compound, space group, functional, remark, result, experiment
LaRu2RhB2, Cmmm, r²SCAN, -, volume 14 Å³ per atom, -
AgCu3, "R-3m, No. 166", r²SCAN, -, copper 3d occupation number per atom 9.8; occupied Cu 3d band center relative to the Fermi level -2.78 eV; silver 4d occupation number per atom 9.8; occupied Ag 4d band center relative to the Fermi level -5.33 eV, -
C12H18BBrN3P, P-1, r2SCAN with spin–orbit coupling, -, spin splitting ΔE_VB 0.00 meV; coefficient α of the SOC-induced valence-band spin splitting 0.00 eV Å; SOC-induced conduction-band spin splitting 0.00 meV; spin-splitting parameter α of the conduction band 0.00 eV Å, -
GeN2PTi4, "P-6m2, No. 187", r²SCAN, "metallic, and in good metals electrons carry most of the heat", "κ_e (Wiedemann–Franz, 300 K) 30 W/(m K); B/G 1.67; speed of longitudinal sound waves 7.98 km/s; shear sound velocity 4.60 km/s; average sound velocity 5.11 km/s; Debye temperature 656 K; minimum lattice thermal conductivity κ_min 1.8 W/(m K)", -
MgMnO12V5, "P1, No. 1", HSE, -, computed minimum direct band gap 1.86 eV, -
scheelite-type KO4Ru, -, r²SCAN, -, electron DOS mass m_de 6.8 mₑ; conduction band effective density of states N_c at room temperature 4.4e+20 per cm³; energy distance to the next-lowest conduction band with the same spin orientation 0.30 eV; effective mass of holes 23 mₑ; valence-band density-of-states effective mass 25 mₑ; valence band effective density of states N_v at room temperature 3.2e+21 per cm³, -
Sc3Se, "I-4, No. 82", r²SCAN, -, "resistivity × MFP, worst axis 54.6 ×10⁻¹⁶ Ω m²; charge-current spin polarization P_j 1 %", -
Nb3Cl7, Cmce, r²SCAN, -, volume 24 Å³ per atom, volume = 22.77 Å³/atom (diffraction)
H3NiRb, "P6_3/mmc, No. 194", r²SCAN, -, electron DOS mass m_de 2.1 mₑ; conduction band effective density of states N_c at room temperature 7.8e+19 per cm³; energy distance to the next-lowest conduction band with the same spin orientation 0.00 eV; effective mass of holes 1.6 mₑ; valence-band density-of-states effective mass 6.9 mₑ; valence band effective density of states N_v at room temperature 4.5e+20 per cm³, -
Cu2NiO2, "C2/c, No. 15", r2SCAN shifted to the HSE06 gap, -, computed absorption onset relative to the band gap 0.12 eV; threshold energy for direct absorption of 10 per micrometer 2.14 eV; η_max of an ideal 0.5 μm thick solar cell (direct transitions only) 21.1 %, -
Hf4Rh5Y, "P4/mmm, No. 123", r²SCAN, -, yttrium 4d occupation number per atom 2.0; occupied Y 4d band center relative to the Fermi level -2.26 eV; hafnium 5d occupation number per atom 2.8; occupied Hf 5d band center relative to the Fermi level -3.34 eV; rhodium 4d occupation number per atom 8.3; occupied Rh 4d band center relative to the Fermi level -3.25 eV, -
ZnBr2·2H2O, Immm, r2SCAN+rVV10, -, mean Bader charge on zinc atoms 1.19 e; mean Bader charge on oxygen atoms -1.22 e; mean Bader charge on hydrogen atoms 0.61 e; mean Bader charge on bromine atoms -0.59 e, -
CoNi3Si4, Pm, r²SCAN, -, shear modulus 91.6 GPa; Young modulus 237 GPa; Poisson ratio 0.29; density 6.11 g cm⁻³; bulk modulus B 189 GPa; universal anisotropy index A^U 2.9, -
Rb6I2BrCl2, C2/m, r2SCAN+rVV10, -, magnitude of the Br quadrupole coupling constant 15.2 MHz; position of the highest-frequency peak in the bromine NQR spectrum 8.34 MHz; electric field gradient (EFG) V_zz at chlorine nuclei -0.59 ×10²¹ V/m²; Cl-site field-gradient asymmetry parameter 0.53; magnitude of the Cl quadrupole coupling constant 1.17 MHz; position of the highest-frequency peak in the chlorine NQR spectrum 0.611 MHz, -
MnSeS, R3m, r2SCAN+rVV10, -, separation of the two highest valence bands in the VBM spin channel 0.03 eV, -
CeO8PbV2, "I-4m2, No. 119", r²SCAN, -, electron DOS mass m_de 47 mₑ; conduction band effective density of states N_c at room temperature 8e+21 per cm³; ΔE to next CB 0.00 eV; effective mass of holes 1.3 mₑ; valence-band density-of-states effective mass 2.0 mₑ; valence band effective density of states N_v at room temperature 6.9e+19 per cm³, -